Compound  Space group  Case  Functional  Remark  Result  experiment
Cd2Ga2O5  R3m  -  HSE06  -  theoretical Eg^dir 1.353 eV  -
Pt3Mn4  R3  at 5 GPa  PBEsol  not the ground state; doubtful: the cells may be in different spin or electronic states, so their differences needn't come from the stated change  mean atomic volume 13.2 Å³/atom  -
ordered Cd0.75Hg0.25Se  Amm2  -  HSE06  -  mean atomic volume 29.1 Å³/atom  -
CsCl-type RhAl  -  (110) biaxial strain, ε = -1%  HSEsol  -  theoretical band gap 0.00 eV  -
Zr2TaMn3  P4/mmm  -0.8% uniaxial strain along [001]  r2SCAN  -  net magnetic moment μ 0.88 μB per atom  -
Cd2Zn3STe4  R3m  +6.75% shear deformation between [1-100] and [11-20]  HSE06  -  theoretical band gap 1.04 eV  -
CuPtNiGa  P4/nmm  on the lattice of PtAuNiGa  HISS  -  density of electronic states g(E) within roughly 0.2 eV on either side of the Fermi level 0.285 states/eV per atom  -
Ca3Al3Ge2NbO14  P321  -  PBEsol  -  frequency of the lowest Γ-point optical mode (negative values denote imaginary frequencies) 48.03 1/cm; average electronic part of the relative permittivity 3.575; polarization-averaged long-wavelength refractive index 1.891; optical anisotropy Δn (ne − no) 0.086  -
BaGdFe4O7  I-4  -  MACE-MPA-0 (machine-learned potential)  without LO-TO splitting  ω_max(Γ) 506 1/cm  -
YZr3N4  P6_3/mmc  -  PBEsol  -  K0 240 GPa  -
CaYSe2  Fd-3m  -  PBEsol  -  E_form -1.94 eV atom⁻¹  -
AgHf2N3  P-3m1  -  LDA  -  E_form -1.32 eV atom⁻¹  -
KRb5Cu2Br4  C2/m  -  r2SCAN+SOC  doubtful  electron effective mass 0.76 m₀  -
V6NiP  P3  -  PET-OMat-S (machine-learned potential)  -  mean atomic volume 12.5 Å³/atom  -
C3H6N2S  P2_1/c  at 0.5 GPa  HSE06+D3(BJ)  without LO-TO splitting  ω_max(Γ) 3596 1/cm  -
Cu2CdGeSe4  Fmm2  -  HSE06  -  theoretical band gap 0.90 eV  Cu2CdGeSe4 (I-42m): band gap = 1.14 eV (powder, external quantum efficiency edge)
CuCNS  P6_3mc  -  LDA  -  theoretical band gap 2.22 eV  band gap = 3.6 eV
TaPd6Al  P4/mmm  -  HSE06  -  density of electronic states g(E) within roughly 0.2 eV on either side of the Fermi level 0.108 states/eV per atom  -
Fe5Co3NiPd  Cm  -0.75% axial strain in the [010] direction  SevenNet-0 (machine-learned potential)  -  strain energy 0.266 meV atom⁻¹; uniaxial stress σ (positive in tension) -0.965 GPa  -
orthorhombic CrI2  -  -  HSE06+D3  -  mean atomic volume 34.8 Å³/atom  volume = 33.43 Å³/atom (diffraction)
YCdAl  P6_3/mmc  -  PET-OMat-S (machine-learned potential)  -  frequency of the lowest Γ-point optical mode (negative values denote imaginary frequencies) -98.78 1/cm  -
Ba4Cu  Fdd2  -  MACE-MPA-0 (machine-learned potential)  -  E_form 0.02 eV atom⁻¹  -
Ga5P2AsSb2  I-4m2  -  MS1  -  E_form -0.24 eV atom⁻¹  -
Ba5Se2I6  C2/m  -  LDA  -  theoretical band gap 2.19 eV  -
CdSiO3  R-3  -  TPSSh  -  mean atomic volume 10.4 Å³/atom  CdSiO3 (P21/c): volume = 12.62 Å³/atom (293 K, diffraction)
C10H3Br2Cl2IN2  P1  at 1 GPa  PBEsol+D3(BJ)  doubtful  electron effective mass 3.65 m₀  -
Fe2Si8As3P5  P1  P1 order with 58% unlike pairs  HSEsol  -  theoretical Eg^dir 1.936 eV  -
Sr2ScRuO6  Fm-3m  -  PBEsol+DMFT  not the ground state  long-time d-shell moment in the paramagnet (maximum over sites) 2.328 Bohr magnetons; largest instantaneous d-electron local moment 2.649 Bohr magnetons  -
NiS2  Pnnm  -  PBEsol+SOC  -  density of electronic states g(E) within roughly 0.2 eV on either side of the Fermi level 0.764 states/eV per atom  -
Ca2CdPSb  Cmc21  +1% uniaxial strain along [100], other dimensions held  PET-OMat-S+D3(BJ) (machine-learned potential)  -  strain energy 0.821 meV atom⁻¹; uniaxial stress σ (positive in tension) 1.006 GPa  -
Zr3S2Se2Te2  P3m1  -  rev-vdW-DF2  -  mean atomic volume 26.1 Å³/atom  -
Na2LiVH6  Fm-3m  -  PBEsol  -  density of electronic states g(E) within roughly 0.2 eV on either side of the Fermi level 0.652 states/eV per atom; spin polarisation near the Fermi level 100 %; arithmetic mean of the Voigt and Reuss shear moduli 26.94 GPa; Hill-averaged Young's modulus 64.84 GPa; single-crystal elastic constant C11 70.81 GPa; single-crystal elastic constant C12 19.23 GPa  -